At the BLYP level, ferroselite (iron diselenide) shows a calculated band gap of 0.33 eV. In the lab, FeSe2 (Pnnm) shows a band gap of 0.9 eV.
According to DFT-r2SCAN, IrSi₃ (iridium trisilicide) (space group P6₃mc, #186) has a lattice parameter along the a axis of 4.725 Å and a length of lattice vector c of 6.385 Å. Experimentally, it has a = 4.35, c = 6.63 Å (hexagonal).
At the PBE0 level, orthorhombic copper germanate (space group Pmma, #51) shows an ε∞ of 3.18. As measured, it has an electronic permittivity of 3.5 (along x).
According to DFT-HSE06, H₃PO₄ (phosphoric acid) (space group P2₁/c, #14) has an E_f of -1.60 eV per atom. When H3PO4 (P21/c) is measured, the formation enthalpy is -1279 kJ/mol, or -1.657 eV/atom (single crystal, 298.15 K, relative to white phosphorus).
According to rVV10, L21 VRu₂Ge has a magnetic moment per atom of 0.25 μB/atom.
At the HSEsol level, Al₂Fe₃Si₄ (space group Cmcm, #63) shows a Fe spin magnetic moment ms of 0.00 Bohr magnetons.
At the revPBE+D3 level, Tl₃PS₄ (thallium tetrathiophosphate) (space group Pnma, #62) (remark: D3 may have made this false) shows an atomic volume of 32.8 Å³/atom. When Tl3PS4 (Pnma) is measured, the volume is 26.53 Å³/atom (diffraction).
According to SCAN, CuAs2O4 (space group P42/mbc) has an atomic volume of 14.7 Å³/atom. Experimentally, it has a volume of 14.65 Å³/atom (diffraction).
According to BLYP, siderite (ferrous carbonate) (space group R3̄c, #167) has a total (electronic + ionic) dielectric constant of 11.9. In experiments on FeCO3 (R-3c), the static permittivity is 6.78 (siderite, natural mineral).
According to HSE06 with spin-orbit coupling, GaBa₂Se₄ (space group P2₁/c, #14) (on the r2SCAN+rVV10 structure) has a calculated min. direct gap of 1.89 eV. In experiments on it, the band gap is 1.63 eV (UV/vis/NIR diffuse reflectance).
According to r²SCAN-L, pyrite cobalt disulfide has a Co spin magnetic moment ms of 0.98 Bohr magnetons. Measurements on it find an ordered moment of 0.9 μB (pyrite type, for Co, neutron diffraction and NMR).
At the r²SCAN+rVV10 level, BaMn2As2 (space group I4/mmm) shows an energy required to separate the solid into free neutral atoms of 4.05 eV per atom.
According to DFT-HSE06, Ag5IO6 (space group R-3c) has an E_f of -0.15 eV per atom.
At the BEEF-vdW level, Nb2CAs MAX phase (space group P63/mmc) (remark: the same as without the splitting, since it is a metal in BEEF-vdW) shows a highest zone-center phonon frequency with LO-TO splitting of 597 cm-1.
According to rVV10, Rb₄GeP₄S₁₂ (space group C2/c, #15) has a calculated band gap of 1.73 eV. Experimentally, Rb4GeP4S12 (monoclinic) has a band gap of 3.0 eV.
According to DFT-HSE06, NbCuCs₂Se₄ (space group Fddd, #70) has an atomic volume of 35.1 Å³/atom. Experiment gives it a volume of 33.39 Å³/atom (293 K, diffraction).